{"formula": "AgInTe2", "sg": "Pmn21", "xc": "HSE06", "volume per atom [Å³/atom]": 34.5, "experiment": "AgInTe2 (I-42d): volume 33.02 Å³/atom (diffraction)"}
{"formula": "CaMg2S3", "sg": "P-3m1", "xc": "PBEsol", "volume per atom [Å³/atom]": 19.0}
{"formula": "BaCu2O2", "sg": "I4_1/amd", "xc": "MACE-MPA-0 (machine-learned potential)", "volume per atom [Å³/atom]": 16.9, "experiment": "volume 16.48 Å³/atom (diffraction)"}
{"formula": "Pt2SnGeO2", "sg": "Pc", "case": "2 + 2 superlattice", "xc": "r2SCAN", "volume per atom [Å³/atom]": 15.1}
{"formula": "Hf2ZnN", "sg": "R-3m", "xc": "PBEsol", "volume per atom [Å³/atom]": 15.1}
{"formula": "AlAs", "sg": "P42/mnm", "xc": "PBEsol+D3(BJ)", "volume per atom [Å³/atom]": 23.4, "experiment": "AlAs (F-43m): volume 22.67 Å³/atom (diffraction)"}
{"formula": "Au2Zn3Cu3", "sg": "Pmmm", "case": "1 + 1 superlattice", "xc": "BEEF-vdW", "volume per atom [Å³/atom]": 14.8}
{"formula": "Ni2Pd2Si", "sg": "Cmm2", "case": "2 + 2 superlattice", "xc": "r2SCAN", "volume per atom [Å³/atom]": 13.4}
{"formula": "CuO", "sg": "P4_2/mmc", "xc": "MACE-MPA-0 (machine-learned potential)", "volume per atom [Å³/atom]": 11.2, "experiment": "CuO (C2/c): volume 10.11 Å³/atom (diffraction)"}
{"formula": "V5Pt", "sg": "Cmmm", "xc": "r2SCAN", "volume per atom [Å³/atom]": 13.4}
{"formula": "La2Ir3NiAs2P2", "sg": "P-4m2", "case": "1 + 1 superlattice", "xc": "MACE-MPA-0 (machine-learned potential)", "volume per atom [Å³/atom]": 17.9}
{"formula": "VWIr4", "sg": "P2/c", "case": "2 + 2 superlattice", "xc": "PET-OMAD-S (machine-learned potential)", "volume per atom [Å³/atom]": 14.1}
{"formula": "TiPt2Se3S3", "sg": "R-3", "case": "2 + 2 superlattice", "xc": "HSE06+D3", "volume per atom [Å³/atom]": 20.9}
{"formula": "Cu3Ag3In2", "sg": "R-3m", "case": "1 + 1 superlattice", "xc": "PBEsol", "volume per atom [Å³/atom]": 15.8}
{"formula": "Hf4Au2AlIn", "sg": "P4/mmm", "case": "1 + 1 superlattice", "xc": "SOGGA", "volume per atom [Å³/atom]": 18.7}
{"formula": "NbMoW6", "sg": "Pmmm", "case": "1 + 1 superlattice", "xc": "r2SCAN", "volume per atom [Å³/atom]": 16.1}
{"formula": "Hg2OTe", "sg": "I-42d", "xc": "r2SCAN", "volume per atom [Å³/atom]": 25.1}
{"formula": "Al2SeS", "sg": "Cmmm", "case": "3 + 3 superlattice", "xc": "PET-OMAD-S (machine-learned potential)", "volume per atom [Å³/atom]": 18.4}
{"formula": "1T-PdSe2", "sg": "P-3m1", "xc": "HSE06+D3(BJ)", "volume per atom [Å³/atom]": 18.6, "experiment": "PdSe2 (Pbca): volume 21.20 Å³/atom (diffraction)"}
{"formula": "TaMoC2", "sg": "P-6m2", "case": "2 + 2 superlattice", "xc": "MACE-MPA-0 (machine-learned potential)", "volume per atom [Å³/atom]": 10.9}
{"formula": "MgZnC", "sg": "F-43m", "case": "1 + 1 superlattice", "xc": "r2SCAN", "volume per atom [Å³/atom]": 12.0}
{"formula": "MgAt2", "sg": "I-42d", "xc": "r2SCAN", "volume per atom [Å³/atom]": 46.1}
{"formula": "AgIn3SbAsSe2", "sg": "Pmm2", "case": "1 + 1 superlattice", "xc": "SOGGA", "volume per atom [Å³/atom]": 29.0}
{"formula": "CoRhIn4", "sg": "Pmmm", "case": "1 + 1 superlattice", "xc": "vdW-DF-cx", "volume per atom [Å³/atom]": 20.3}
{"formula": "FeNi5", "sg": "Cmmm", "xc": "EAM (force field)", "volume per atom [Å³/atom]": 11.0}
{"formula": "Nb2CrIr", "sg": "P4/mmm", "xc": "r2SCAN", "volume per atom [Å³/atom]": 15.4}
{"formula": "Hf2Nb2C2SeS", "sg": "P-6m2", "case": "1 + 1 superlattice", "xc": "PET-OMAD-S (machine-learned potential)", "volume per atom [Å³/atom]": 14.4}
{"formula": "AgAuZnGeTe4", "sg": "P2", "case": "2 + 2 superlattice", "xc": "PBEsol", "volume per atom [Å³/atom]": 29.5}
{"formula": "HfFeIr2Co2Al2", "sg": "P-4m2", "xc": "r2SCAN", "volume per atom [Å³/atom]": 13.8}
{"formula": "Ni2In3", "sg": "P-3m1", "xc": "PBEsol", "volume per atom [Å³/atom]": 17.3, "experiment": "volume 17.65 Å³/atom (diffraction)"}
{"formula": "HfVTe4", "sg": "P-3m1", "case": "2 + 2 superlattice", "xc": "rVV10", "volume per atom [Å³/atom]": 28.8}
{"formula": "Zr2TaAu", "sg": "P4/mmm", "xc": "PBEsol", "volume per atom [Å³/atom]": 19.4}